{"formula": "TaO2", "sg": "P-3m1", "xc": "HSE06+D3(BJ)", "atomic volume [Å³ per atom]": 12.1, "measured": "TaO2 (I41/a): volume = 11.31 Å³/atom (diffraction)"}
{"formula": "KCd2InSe2S2", "sg": "Fmm2", "xc": "r2SCAN+D3(BJ)", "atomic volume [Å³ per atom]": 27.9}
{"formula": "Ti2RhCuAl2", "sg": "P-6m2", "xc": "HSE", "atomic volume [Å³ per atom]": 14.6}
{"formula": "Pt4Cu", "sg": "I4/mmm", "xc": "optB88-vdW", "atomic volume [Å³ per atom]": 15.1}
{"formula": "LaSbO4", "sg": "I41/a", "xc": "SevenNet-l3i5 (machine-learned potential)", "atomic volume [Å³ per atom]": 14.6}
{"formula": "RhCu7", "sg": "P4/mmm", "xc": "GGA-PBEsol", "atomic volume [Å³ per atom]": 11.7}
{"formula": "HfTeCl2", "sg": "R3m", "xc": "GGA-PBEsol", "atomic volume [Å³ per atom]": 21.6}
{"formula": "Cu4TiTe4", "sg": "I-42m", "case": "+1.5% [110] uniaxial strain", "xc": "PET-MAD-S 1.6 (machine-learned potential)", "atomic volume [Å³ per atom]": 24.0}